Calculated properties

Task: estimate the DFT-r2SCAN result for orthorhombic YPtAl₂ in No. 63.
Answer: heat of formation -1.08 eV/atom

Q: What does DFT-r2SCAN give for orthorhombic ZnBe₃O₄ in No. 31?
A: The theoretical density is 4.10 g cm⁻³, the decomposition energy ΔE_d (compound minus competing phases) is 47 meV per atom and the crystal binding energy relative to isolated atoms is 5.62 eV/atom.

Q: What does DFT-r2SCAN give for CeYCo6B4 in P6/mmm?
A: The largest atomic magnetic moment is 0.68 μB, the magnetisation μ_0M is 0.06 T, the unsigned degree of spin polarisation at E_F is 11 % and the E(lowest non-FM order) − E(FM) is -18 meV per magnetic atom.

Task: estimate the DFT-r2SCAN result for tetragonal RuBeP in No. 129.
Answer: heat of formation -0.24 eV/atom

Task: estimate the DFT-HSE06 result for Mn2O3 in C2/c.
Answer: largest atomic magnetic moment 3.32 μB and magnetisation μ_0M 0.00 T
Measurements on Mn2O3 (Pbca) find an ordered moment of 3.5 μB (for Mn, 2 K, neutron powder diffraction).

Task: estimate the DFT-r2SCAN result for orthorhombic ThFe₃Al₂ in No. 65.
Answer: heat of formation -0.23 eV/atom

Task: estimate the r²SCAN+U+rVV10 result for monoclinic LiAg₈Ti₄Cl₂₄ in No. 12.
Answer: theoretical density 3.69 g cm⁻³ and decomposition energy ΔE_d (compound minus competing phases) 28 meV per atom

Q: What does DFT-r2SCAN give for W4CoC2P2 in P-4m2?
A: The G is 140 GPa and the Young modulus is 363 GPa.